First-principles data

| compound | space group | case | functional | remark | result | measured |
|---|---|---|---|---|---|---|
| cubic BaFeO3 | Pm-3m | +1.2% biaxial strain in the (111) plane | HSE06 hybrid DFT | - | V/N 12.5 Å^3/atom | unstrained BaFeO3 (R3m): volume = 13.08 Å³/atom (293 K, diffraction) |
| ZnV2Ga4 | I4/mmm | - | r2SCAN meta-GGA | - | E_f -0.05 eV/atom | - |
| B2 rhodium aluminide | - | ε_biax = +2% in the (111) plane | HSE06 hybrid DFT | - | DOS within ~0.2 eV of EF 0.181 states/eV per atom; average band velocity magnitude at EF 7.645 10⁵ m/s; strain energy 13.02 meV per atom; ⟨σ∥⟩ (tension positive) 7.837 GPa | - |
| NbPS | Immm | - | optB88-vdW | - | V/N 16.7 Å^3/atom | volume = 16.08 Å³/atom (diffraction) |
| Sn5Ge4Si | Imm2, no. 44 | pressurized to 2 GPa | vdW-DF-C09 | - | DOS within ~0.2 eV of EF 0.074 states/eV per atom | - |
| Al4N3P | P3m1 | at 6 GPa | r²SCAN+rVV10 | - | DOS within ~0.2 eV of EF 0.036 states/eV per atom | - |
| Y2PtCuAl4 | Amm2 | - | PET-MAD-S 1.6 (machine-learned potential) | - | bulk modulus B 87 GPa | - |
| PoAlGaS4 | I-4, no. 82 | - | r2SCAN meta-GGA | - | V/N 24.8 Å^3/atom | - |
| MgNi2Al | P4/mmm, no. 123 | - | r²SCAN+rVV10 | - | in-plane ρ0 × λ (⊥ c) 7.953 10⁻¹⁶ Ω m²; product of resistivity and electron mean free path along the c direction 8.426 10⁻¹⁶ Ω m² | - |
| Ra2MgF6 | I4/mmm | on the lattice of Ba2MgF6 | DFT (PBEsol) | without LO-TO splitting | highest phonon wavenumber at q = 0 (without LO–TO splitting) 559 cm^-1 | - |
| CuBi2MnO6 | C2/m, no. 12 | - | r2SCAN meta-GGA | not the ground state | lowest ω_opt(Γ) (< 0 if imaginary) -37.95 cm^-1 | - |
| Ba4SbTe2Cl | I4/mmm, no. 139 | - | MS1 | doubtful | me* 0.41 m₀ | - |
| K2ThIBr5 | Cm, no. 8 | - | r²SCAN+D3(BJ) | - | volumetric mass density 3.730 g/cm³; mean NN distance 2.961 Å; unit-cell edge length a 8.195 Å; unit cell dimension b 13.93 Å; c-axis length 6.540 Å; conventional unit cell angle β 94.08 degrees | - |
| Li5NBr2 | Immm | at 12 GPa | DFT (PBEsol) | - | static εr 6.7 | - |
| Ta3Sb | Pm-3m | - | r2SCAN meta-GGA | - | calculated VBM–CBM gap 0.00 eV | Ta3Sb (Pm-3n): band gap = 0 eV (a metal, no gap) |
| NiTa2O6 | C2/m | - | DFT (PBEsol) | - | bulk modulus B 125 GPa | - |
| NiNO2F6 | Cmmm, no. 65 | pressurized to 1.5 GPa | rVV10 | without LO-TO splitting | highest phonon wavenumber at q = 0 (without LO–TO splitting) 2307 cm^-1 | - |
| ScNb2B6 | P6/mmm | - | r²SCAN+rVV10 | - | E_f -0.89 eV/atom | - |
| CsAlS2 | C2/c, no. 15 | uniaxially strained by +0.8% along [010] | r2SCAN meta-GGA | - | static εr 7.1 | - |
| Ga3AlN2P2 | Cm, no. 8 | uniaxially strained by -0.75% along [010] | AM05 | - | calculated VBM–CBM gap 0.00 eV | - |
| Sr2NiZnN | P4/mmm, no. 123 | - | MACE-MPA-0 (machine-learned potential) | - | V/N 21.6 Å^3/atom | - |
| NbPt2 | Immm, no. 71 | - | SOGGA11 | - | V/N 15.7 Å^3/atom | volume = 15.60 Å³/atom (diffraction) |
| NiAs-type titanium monosulfide | - | -2.4% (10-10) biaxial strain, out-of-plane dimension fixed | MACE-MPA-0 (machine-learned potential) | - | strain energy 26.59 meV per atom; ⟨σ∥⟩ (tension positive) -12.70 GPa | - |
| GeSi6C | P3m1, no. 156 | - | DFT-LDA | - | V/N 17.7 Å^3/atom | - |